First-principles data

[r²SCAN+rVV10] IrAlI2Br4 (space group C2/c): bulk modulus K = 22 GPa
[r²SCAN] Mo4Y2O15 (space group P21/c): bulk modulus K = 47 GPa
[r²SCAN] Ni4YGe (space group P-6m2): bulk modulus K = 159 GPa
[r²SCAN] CaMo4Ru45Os6 (space group P-6m2): bulk modulus K = 321 GPa
[r²SCAN] SnHf2 (space group P63/mmc): bulk modulus K = 121 GPa
[PBEsol] Hg6Zr13N8 (space group P-3m1): bulk modulus K = 156 GPa
[r²SCAN] Pt3Ga2Si4 (space group Pmmn): bulk modulus K = 158 GPa
[r²SCAN] lithium rhenate(VII) (space group I41cd): bulk modulus K = 32 GPa
[r²SCAN] HfHgB (space group P-3m1): bulk modulus K = 135 GPa
[r²SCAN] Al5Ga3N8 (space group I-43m): bulk modulus K = 205 GPa
[r²SCAN] cubic perovskite VBaO3: bulk modulus K = 187 GPa
[r²SCAN] ZnLa3Ba2S4 (space group I4/mmm): bulk modulus K = 55 GPa
[r²SCAN+rVV10] Hf2TeS3 (space group P-3m1): bulk modulus K = 33 GPa
[r²SCAN+rVV10] Al5GaZn3Se10S2 (space group C2): bulk modulus K = 48 GPa
[r²SCAN] CdAl (space group P63/mmc): bulk modulus K = 60 GPa
[r²SCAN+U] MoPtO4 (space group I-4): bulk modulus K = 27 GPa
[r²SCAN] YTlO2 (space group R-3m): bulk modulus K = 95 GPa
[r²SCAN] Pd2SrAs2 (space group I4/mmm): bulk modulus K = 94 GPa
[r²SCAN] Sc10CsTe12 (space group P21/m): bulk modulus K = 34 GPa
[r²SCAN+rVV10] distrontium stannate (space group Pbam): bulk modulus K = 120 GPa; vs experimental value: Sr2SnO4 (I4/mmm): bulk modulus 122 GPa (powder, synchrotron XRD in a diamond anvil cell)
[r²SCAN] Al8Mg8LaCaSrCsN16 (space group I-4): bulk modulus K = 135 GPa
[r²SCAN] cadmium metasilicate (space group P-1): bulk modulus K = 118 GPa
[r²SCAN] Mn2Ge (space group P63/mmc): bulk modulus K = 87 GPa
[PBEsol] La2Cu3O6 (space group Cmmm): bulk modulus K = 137 GPa